DFT results

- cadmium tin oxide (CdSnO$_3$) in R32, #155, under biaxial strain of -0.8% in the (11-20) plane: CHGNet 0.3.0 (machine-learned potential) energy relative to the unstrained cell 0.586 meV/atom, mean in-plane stress, positive in tension -0.951 GPa
- 1T-Se$_2$Sn in P-3m1, #164, under biaxial strain of -1% in the (0001) plane: GW (G₀W₀@PBE) calculated band gap 0.85 eV [measured: unstrained Se2Sn (CdI2 type (C6), P-3m1): band gap 1.0 eV (indirect)]
- C$_7$Si$_5$ in Cm, #8, (010) in-plane biaxial strain of +1%, no out-of-plane cell relaxation: PBEsol density of states within about 0.4 eV of the Fermi level 0.102 states/eV per atom, energy relative to the unstrained cell 2.767 meV/atom, mean in-plane stress, positive in tension 4.037 GPa
- Y3ScHg4 in Im-3m: PBE (remark: without LO-TO splitting) highest zone-center phonon frequency 156 cm⁻¹
- Mg$_2$O$_6$SiTi in R3, #146, uniaxial strain ∥ [0001]: +1%: MACE-MPA-0 (machine-learned potential) volume 9.9 Å³ per atom
- sodium lutetium sulfide (NaLuS$_2$) in R-3m, #166: PBE calculated smallest direct gap 3.192 eV
- CSi in I2$_1$2$_1$2$_1$, #24: PBEsol volume 10.9 Å³ per atom [measured: CSi (24-layer polytype, R3m): volume 10.37 Å³/atom (diffraction)]
- Ti2CoSi in F-43m: RPBE volume 14.0 Å³ per atom
- TiNbO4 in I-4m2, -0.8% uniaxial strain along [110]: MACE-MPA-0 (machine-learned potential) volume 12.5 Å³ per atom
- Li2ClBr in R-3m: PBEsol bulk modulus 31 GPa
- Hg2SSe in P3m1, -2.4% biaxial strain in the (0001) plane: PBE+D3(BJ) energy relative to the unstrained cell 8.082 meV/atom, mean in-plane stress, positive in tension -1.886 GPa
- face-centered cubic Nb: rSCAN volume 18.6 Å³ per atom [measured: Nb (Im-3m): volume 17.98 Å³/atom (diffraction)]
- tungsten niobium silicide (W$_2$NbSi$_6$) in C2/m, #12: PET-OMat-S (machine-learned potential) lowest optical phonon at the zone centre (negative if imaginary) 124.0 cm⁻¹
- MoNbN2 in P4/mmm: MACE-MPA-0 (machine-learned potential) (remark: without LO-TO splitting) highest zone-center phonon frequency 349 cm⁻¹
- Au$_2$CuIn$_3$Sn$_6$ intermetallic in P3m1, #156, under biaxial strain of +1.6% in the (0001) plane: PET-OMat-S (machine-learned potential) volume 26.3 Å³ per atom
- Co$_5$Pt$_2$Cu intermetallic in P3m1, #156: r2SCAN net magnetic moment 1.20 μB per atom